Q: What does optB88-vdW give for the manganese bismuth sulfide MnBi2S4 (No. 166)?
A: The V/N is 24.1 Å³/atom.

Task: estimate the DFT (PBE) result for ordered FeGe1.5Si0.5 (No. 42) (remark: doubtful: it includes the strain energy of another functional's geometry).
Answer: ΔEf -0.03 eV/atom

Task: estimate the DFT (PBE) result for o-ZrRuP (+1% uniaxial deformation along [001]).
Answer: density of states N(E) averaged over approximately EF ± 0.4 eV 0.567 states/eV per atom

Q: What does DFT (PBEsol) give for CaCl2-type CaBr2 (No. 58) (+1.2% biaxial strain parallel to (100))?
A: The V/N is 32.3 Å³/atom.
Experiment gives unstrained CaBr2 (Pnnm) a volume of 32.74 Å³/atom (diffraction).

Task: estimate the DFT-LDA result for In3PAs2 (No. 119).
Answer: softest optical mode frequency at q = 0 (negative if unstable) 49.44 1/cm

Q: What does HSE06@PBE give for ordered Sn0.5Si0.5C (No. 156) (-3% uniaxial deformation along [0001])?
A: The calculated Eg^dir is 3.006 eV.

Task: estimate the rVV10 result for ordered In0.25Ga0.75Te (No. 156) (+0.75% uniaxial deformation along [1-100]).
Answer: length of lattice vector a 4.260 Å, cell length c 16.87 Å, ρ 5.249 g cm⁻³, average nearest-neighbor distance 2.674 Å, minimum first-shell distance around In 2.659 Å and largest In–ligand distance in the first coordination shell 2.867 Å

Task: estimate the DFT (PBE) result for the chromium tantalum carbide CrTaC2 (No. 166) (FM spin arrangement).
Answer: ΔEf -0.25 eV/atom

Q: What does r2SCAN meta-GGA give for the niobium manganese carbide NbMnC (No. 30) (remark: doubtful: it includes the strain energy of another functional's geometry)?
A: The ΔEf is -0.22 eV/atom.

Q: What does HSE06 hybrid DFT give for Pb7S2Se5 (No. 166)?
A: The calculated Eg^dir is 0.894 eV.

Q: What does DFT (PBE) give for the chromium aluminum silicide Cr6AlSi (No. 200)?
A: The V/N is 11.8 Å³/atom.

Q: What does HSE06@PBE give for the cesium rubidium indium fluoride Cs2RbInF6 (No. 225)?
A: The calculated Eg^dir is 7.614 eV.

Q: What does PBE+U give for the platinum vanadium oxide Pt3V4O13 (No. 160)?
A: The largest local magnetic moment (spin contribution) is 1.790 μ_B.

Q: What does PET-OMAD-S+D3(BJ) (machine-learned potential) give for In5AlP2As4 (No. 8)?
A: The GH is 27.46 GPa, the VRH-averaged elastic modulus E is 72.09 GPa, the νH is 0.313, the Vickers hardness predicted by an empirical model is 4.146 GPa, the longitudinal wave velocity of the polycrystalline aggregate is 4.393 km/s and the S-wave velocity of the polycrystalline material is 2.293 km/s.

Q: What does DFT (PBEsol) give for orthorhombic InS (No. 58) (pressurized to 3 GPa) (remark: doubtful)?
A: The static dielectric constant κ is 27.0.

Q: What does DFT (PBEsol) give for the manganese zinc telluride MnZnTe2 (No. 115) (-1.5% biaxial strain parallel to (001))?
A: The hole effective mass (harmonic mean over directions) is 0.661 m₀, the largest local magnetic moment (spin contribution) is 3.987 μ_B, the strain energy Es is 1.872 meV/atom and the average in-plane stress (tensile positive) is -0.691 GPa.

Task: estimate the DFT (PBE) result for hexagonal WSi2 (remark: without LO-TO splitting).
Answer: highest phonon wavenumber at q = 0 (without LO–TO splitting) 410 1/cm
Measurements on WSi2 (I4/mmm) find a highest zone-centre phonon of 450 cm⁻¹ (film, Raman scattering).

Task: estimate the PET-OMat-S (machine-learned potential) result for the manganese iron arsenide MnFeAs (No. 129).
Answer: V/N 13.6 Å³/atom
Experiment gives it a volume of 14.00 Å³/atom (diffraction).

Task: estimate the r2SCAN+rVV10 result for the europium manganese oxide EuMnO2 (No. 166) (remark: not the ground state).
Answer: mean Fermi velocity ⟨vF⟩ 1.500 10⁵ m/s and largest local magnetic moment (spin contribution) 6.460 μ_B

Task: estimate the DFT (PBEsol) result for the indium gallium aluminum phosphide In2GaAl3P6 (No. 8) (+2% uniaxial deformation along [010]).
Answer: V/N 22.1 Å³/atom

Q: What does DFT (PBE) give for the indium silver selenide InAgSe (No. 123)?
A: The calculated band gap is 0.00 eV.

Task: estimate the TASK result for PbF2 (Fm-3m).
Answer: calculated band gap 6.34 eV
When it is measured, the band gap is 5.0 eV (CaF2 type, approximate).

Task: estimate the DFT (PBEsol) result for FeZnSn8 intermetallic (No. 21).
Answer: magnetic moment 0.07 μ_B/atom

Task: estimate the DFT (PBE) result for ordered W0.5Mo0.5SeTe (No. 44).
Answer: hole effective mass (harmonic mean over directions) 1.145 m₀

Q: What does PBEsol0 give for the lead tin selenide PbSnSe2 (No. 166)?
A: The calculated Eg^dir is 0.804 eV.

Task: estimate the PET-MAD-S 1.6 (machine-learned potential) result for In2PAs (P-4m2).
Answer: ΔEf -0.37 eV/atom

Q: What does r2SCAN meta-GGA give for a sheet of GaP (on the lattice of InP)?
A: The N(EF) is 0.374 states/eV per atom.

Task: estimate the DFT (PBEsol) result for ordered Hf0.25Zr0.75Se2 (No. 38).
Answer: calculated Eg^dir 0.354 eV

Q: What does DFT (PBE) give for Pb3SSe2 (No. 71) (-1.2% biaxial strain parallel to (001))?
A: The length of lattice vector a is 4.292 Å, the lattice parameter b is 6.082 Å, the cell length c is 13.16 Å, the ρ is 7.846 g cm⁻³, the average nearest-neighbor distance is 3.026 Å and the minimum first-shell distance around S is 3.009 Å.

Q: What does DFT (PBEsol) give for the scandium titanium oxide Sc2Ti2O7 (No. 227)?
A: The V/N is 10.6 Å³/atom.

Q: What does rev-vdW-DF2 give for ordered W0.25Mo0.75Se2 (No. 187)?
A: The length of lattice vector a is 3.303 Å, the cell length c is 26.08 Å, the ρ is 7.439 g cm⁻³ and the average nearest-neighbor distance is 2.541 Å.

Task: estimate the PBE0 result for the scandium gallium oxide ScGaO3 (No. 221).
Answer: calculated band gap 3.45 eV